DFT results

PBEsol gives TaWCo6 [P4/mmm] a bulk elastic modulus of 291 GPa. r²SCAN predicts that Ga4P3Sb [R3m] has a V/N of 22.2 Å³ per atom. r²SCAN predicts that open-framework Si (Si24) [Cmcm, orthorhombic] has a V/N of 21.7 Å³ per atom. Measurements on Si (Fd-3m) find a volume of 20.02 Å³/atom (298 K, diffraction). MACE-MPA-0 (machine-learned potential) predicts that frankdicksonite (BaF2) (under biaxial strain of -1% in the (110) plane) has a V/N of 20.6 Å³ per atom. Measurements on unstrained BaF2 (Fm-3m) find a volume of 19.86 Å³/atom (diffraction). PBE predicts that Nb3Si5C4Ge4 [Pm] (remark: doubtful: it includes the strain energy of another functional's geometry) has a formation energy per atom of 0.14 eV/atom. PBE predicts that rock salt TiC [Fm-3m, cubic] has a formation energy per atom of -0.92 eV/atom. When it is measured, the formation enthalpy is -185 kJ/mol (NaCl type, 298 K). PBEsol predicts that HfSe2 [Fm-3m, cubic] (remark: doubtful: it includes the strain energy of another functional's geometry) has a formation energy per atom of -0.98 eV/atom. LDA gives K3BiCl6 [Fm-3m, cubic] (remark: doubtful: it includes the strain energy of another functional's geometry) a formation energy per atom of -1.76 eV/atom.